Experiment gives unstrained Bi2O3 (P-421c) a volume of 16.91 Å³/atom (diffraction). When HP-bismuth trioxide ((0001) in-plane biaxial strain of -1.6%) is calculated with DFT (r2SCAN), the volume per atom is 15.6 Å3/atom.
We ran DFT (PBEsol) on GaAl2Sb3 (P3m1) and found that its volume per atom is 29.1 Å3/atom.